Calculations on cubic Mn8Fe3H22 (P-43m) with r²SCAN yield a calculated bandgap energy of 0.96 eV.

With r²SCAN, we obtain for monoclinic TmTaO4 (P2/c) a theoretical density of 9.67 g/cc and a decomposition energy (negative if stable) of -68 meV per atom.

Calculations on hexagonal Sc6Sb2N5 (P63/mmc) with r2SCAN+rVV10 yield a magnetic moment of 0.00 μ_B/atom.

Calculations on monoclinic LiGeSi3As4 (C2/m) with r2SCAN+rVV10 yield a calculated bandgap energy of 0.88 eV.

With r2SCAN+rVV10, we obtain for monoclinic Li5Be4Mo8Si12N32 (C2/m) a formation energy per atom of -1.10 eV per atom.

Calculations on tetragonal Fe6Co4AuGa (P4/mmm) with r²SCAN yield a formation energy per atom of -0.13 eV per atom.

Calculations on orthorhombic NaSrHO (Amm2) with r²SCAN yield a calculated direct band gap of 3.82 eV and a calculated band gap with SOC of 3.58 eV.

Calculations on trigonal NaLiCd2Al2F12 (P321) with r2SCAN+rVV10 yield a theoretical density of 4.17 g/cc, a decomposition energy (negative if stable) of 9 meV per atom and an E_coh per atom of 4.59 eV per atom.

With r2SCAN+rVV10, we obtain for rhombohedral Lu2HgSe2S2 (R-3m) a volume of 27.3 Å^3/atom.

Calculations on Rb2VSe3 (C2/m) (gap: HSE06, wavelength: 589, thickness: 500) with r2SCAN+rVV10 with independent particles and HSE06's gap, where absorption reaches 1 per μm (remark: by direct transitions alone, 0.16 eV above the indirect gap) yield an absorption onset (α = 1 μm⁻¹) of 2.40 eV.

Calculations on tetragonal Cs2Li2Ba2MgF10 (I4/mmm) with r2SCAN+rVV10 yield a formation energy per atom of -3.62 eV per atom.

Calculations on tetragonal RbBa2VO5 (I4/mcm) with r²SCAN yield a calculated bandgap energy of 1.88 eV.

With r2SCAN+U, we obtain for trigonal CsMo(SO4)2 (P-3) a formation energy per atom of -1.87 eV per atom.

With r²SCAN, we obtain for CdZnBe2Te4 (I-4) a volume of 26.8 Å^3/atom.

Calculations on monoclinic Fe(SCN)2 (C2/m) with r2SCAN+rVV10 yield a volume of 16.4 Å^3/atom. In experiments on it, the volume is 16.92 Å³/atom (10 K, diffraction).

With r²SCAN, we obtain for hexagonal Ti2Ge (P-62m) a theoretical density of 5.74 g/cc, a decomposition energy (negative if stable) of -4 meV per atom, an E_coh per atom of 5.09 eV per atom and a D(EF) of 0.54 per eV per atom.

With r²SCAN, we obtain for NaInGeO4 (Pnma) a G of 55 GPa and a Young's modulus of 141 GPa.

With r2SCAN+rVV10, we obtain for hexagonal CsCdCl3 (P63/mmc) a calculated bandgap energy of 3.28 eV. In the lab, CsCdCl3 (P63/mmc) shows an optical gap of 4.75 eV (optical absorption).

With r2SCAN+rVV10, we obtain for orthorhombic Cs3TaS4 (Pnma) a theoretical density of 4.16 g/cc, a decomposition energy (negative if stable) of -212 meV per atom and an E_coh per atom of 4.42 eV per atom.

With HSE06, we obtain for rhombohedral BaAl2O(BO3)2 (R32) a calculated direct band gap of 6.43 eV and a calculated band gap with SOC of 6.38 eV. As measured, it has an optical gap of 6.19 eV.

With r2SCAN+rVV10, we obtain for β-MnO2 a bulk modulus B0 of 260 GPa. As measured, it has a bulk modulus of 260 GPa (pyrolusite, isothermal).

Calculations on tetragonal CeOsSi (P4/nmm) with r²SCAN yield a bulk modulus B0 of 84 GPa.

With r2SCAN+rVV10, we obtain for monoclinic GeTe2 (P21/c) (remark: without spin-orbit coupling) a calculated bandgap energy of 0.11 eV. Experiment gives GeTe2 (amorphous) an optical gap of 0.85 eV (film, as-deposited by vacuum evaporation, Tauc plot).

Calculations on trigonal Cr2ZrTe4 (P31m) with r2SCAN+rVV10 yield a formation energy per atom of -0.67 eV per atom.